Simulation summary

| Compound | Space group | System | Theory | Remark | Result | measured |
|---|---|---|---|---|---|---|
| RbVP$_2$S$_7$ | C2 | at T = 300 K | r2SCAN+rVV10 | - | κ$_L$ along a in a single 100 nm grain 1.2 W m⁻¹ K⁻¹; lattice contribution to the thermal conductivity along b within one grain of size 100 nm 0.68 W m⁻¹ K⁻¹; c-axis κ$_{ph}$ within one 100 nm crystallite 0.42 W m⁻¹ K⁻¹ | - |
| Fe$_2$As | P4/nmm | - | DFT-r2SCAN | - | dω/dP of the highest-frequency phonon 2.6 cm-1/GPa; Grüneisen parameter of the highest-frequency mode 0.98; lowest Grüneisen parameter among modes from 50 cm-1 upward -0.9; B 107 GPa | bulk modulus 168.6 GPa (high-pressure synchrotron X-ray diffraction) |
| MnRh$_2$S$_4$ | Fd$\bar{3}$m | - | DFT-r2SCAN | - | d$_{NN}$(Rh–S) 2.38 Å; d$_{NN}$(Mn–S) 2.40 Å | - |
| Sb$_4$Se$_3$S$_3$ | Pmc2$_1$ | - | HSE06 with spin–orbit coupling | - | thermoelectric power of the undoped crystal at 900 K with density-of-states scattering -731 μV K⁻¹ | - |
| SbAsTe3 | C2/m | - | r2SCAN with spin–orbit coupling | The undoped crystal's own electrons and holes change the coefficient by 10 μV/K or more up to 10¹⁸ per cm³ at 300 K, up to 10¹⁹ at 600 K and up to 10²⁰ at 900 K, and the second set's often at heavier doping and lower temperature too. Those values, of which some even have their sign reversed, hang on the gap, and on giving electrons and holes the same relaxation time. r2SCAN usually makes a gap too narrow. HSE06 gives these bands a gap of 0.35 eV | intrinsic Seebeck coefficient along the direction of highest electrical conductivity at 300 K -187 μV K⁻¹; intrinsic Seebeck coefficient along the direction of highest electrical conductivity at 600 K -186 μV K⁻¹; intrinsic Seebeck coefficient along the direction of highest electrical conductivity at 900 K -138 μV K⁻¹; thermoelectric power of the undoped crystal along its second-best conducting axis at 300 K 342 μV K⁻¹; thermoelectric power of the undoped crystal along its second-best conducting axis at 600 K 64 μV K⁻¹; thermoelectric power of the undoped crystal along its second-best conducting axis at 900 K -51 μV K⁻¹ | - |
| CH3LiO3 | Pna21 | - | r2SCAN+rVV10 and r2SCAN | - | stiffness matrix element C$_{44}$ 5.2 GPa; stiffness matrix element C$_{55}$ 18.3 GPa; stiffness matrix element C$_{66}$ 4.8 GPa | - |
| GeO | Pbcm | holes | r2SCAN with spin–orbit coupling | - | Seebeck coefficient α for a doping density of 1e+18/cm³ at 900 K 742 μV K⁻¹; Seebeck coefficient α for a doping density of 1e+19/cm³ at 900 K 544 μV K⁻¹; Seebeck coefficient α for a doping density of 1e+20/cm³ at 900 K 347 μV K⁻¹; Seebeck coefficient α for a doping density of 1e+21/cm³ at 900 K 158 μV K⁻¹ | - |
| cubic perovskite CsHgF$_3$ | - | - | DFT-r2SCAN | - | single-axis rms displacement u$_{rms}$ (Cs, 298 K) 0.142 Å; single-axis rms displacement u$_{rms}$ (Hg, 298 K) 0.096 Å; single-axis rms displacement u$_{rms}$ (F, 298 K) 0.187 Å | - |